| crystal | space group | method | average volume per atom [Å³ per atom] | observed |
|---|---|---|---|---|
| K2Cu2(SeO3)3 | P21/c | r²SCAN+U | 14.5 | - |
| monoclinic B3 Ca5 F1 O9 | Cm, monoclinic | DFT-r2SCAN | 12.6 | volume 12.59 Å³/atom (diffraction) |
| VSbO3 | R-3 | r²SCAN+rVV10 | 14.7 | - |
| Eu2BN2Br | R-3m | DFT-r2SCAN | 20.7 | - |